Computed values

At the GGA-PBEsol level, Mg3La3PdIn2 in P-62m shows a volume per atom of 26 Å³ per atom.
At the r²SCAN level, Co3Ni3Cu10 in Cmmm shows a volume per atom of 11 Å³ per atom.
According to r²SCAN, TaPd9InGa in I4/mmm has a volume per atom of 15 Å³ per atom.
According to GGA-PBEsol, Ru3Ir2Co in P-3m1 has a volume per atom of 13 Å³ per atom.
At the GGA-PBEsol level, Hf2PdH2 in I4/mmm shows a volume per atom of 12 Å³ per atom.
According to MACE-MPA-0 (machine-learned potential), ZrPtGe in Pnma has a volume per atom of 17 Å³ per atom. Measurements on it find a volume of 16.91 Å³/atom (295 K, diffraction).
At the r²SCAN+SOC level, CuGe2As3 in Imm2 shows a volume per atom of 22 Å³ per atom.
According to GGA-PBEsol, Ta8W in I4/mmm has a volume per atom of 17 Å³ per atom.
At the PET-OMat-S (machine-learned potential) level, TiV4Mo in Cmmm shows a volume per atom of 14 Å³ per atom.
According to r²SCAN, La4Pd2Sn5 in C2/m has a volume per atom of 28 Å³ per atom.
According to GGA-PBEsol, Sr2PdAg in P4/mmm has a volume per atom of 26 Å³ per atom.
At the r²SCAN level, tin(IV) oxide (SnO2) in Fd-3m shows a volume per atom of 15 Å³ per atom. In experiments on SnO2 (P42/mnm), the volume is 11.91 Å³/atom (diffraction).
At the PET-OMAD-S+D3(BJ) (machine-learned potential) level, ZrSnS4 in Pmc21 shows a volume per atom of 21 Å³ per atom.
At the PET-OMat-S (machine-learned potential) level, Rh2Ge in Pnma shows a volume per atom of 14 Å³ per atom. In experiments on it, the volume is 13.73 Å³/atom (diffraction).
According to MACE-MPA-0 (machine-learned potential), CaIrO4 in C2/c has a volume per atom of 14 Å³ per atom.
According to r²SCAN, Ga2Al8P4SbAs5 in C2 has a volume per atom of 22 Å³ per atom.
According to r²SCAN, Rb3TcO4 in I-42m has a volume per atom of 21 Å³ per atom.
At the r²SCAN level, RbKC2 in Pnma shows a volume per atom of 25 Å³ per atom.
At the GGA-PBEsol level, Hf2MnB2 in P4/mbm shows a volume per atom of 12 Å³ per atom.
According to GGA-PBEsol, Ta8V in I4/mmm has a volume per atom of 17 Å³ per atom.
According to r²SCAN, Sr4PbTe5 in I4/mmm has a volume per atom of 37 Å³ per atom.
At the PET-OMat-S (machine-learned potential) level, FeCoPd2 in I4/mmm shows a volume per atom of 14 Å³ per atom.
According to r²SCAN, Mg5Ta4 in I4/mmm has a volume per atom of 20 Å³ per atom.
At the r²SCAN level, HfTi2Fe3Ir2RhGa3 in Cm shows a volume per atom of 14 Å³ per atom.
According to PET-OMat-S (machine-learned potential), cobalt phosphoselenide (CoPSe) in Pbca has a volume per atom of 15 Å³ per atom.
At the GAM level, NbIr3Si2 in P4/mmm shows a volume per atom of 14 Å³ per atom.
At the GGA-PBEsol level, CaAuBiSe3 in P21/m shows a volume per atom of 25 Å³ per atom.
At the GGA-PBEsol level, Ta3VIr2Co4 in Amm2 shows a volume per atom of 13 Å³ per atom.
At the GGA-PBEsol level, barium metatantalate (BaTa2O6) in P-31m shows a volume per atom of 15 Å³ per atom.
According to GGA-PBEsol, Ag2Pd3Sn in C2/m has a volume per atom of 16 Å³ per atom.
At the GGA-PBEsol level, CaNi3Cu2 in Cmmm shows a volume per atom of 14 Å³ per atom.
According to GGA-PBEsol, RhSb in Pnma has a volume per atom of 18 Å³ per atom. In the lab, RhSb (Pnma) shows a volume of 18.23 Å³/atom (diffraction).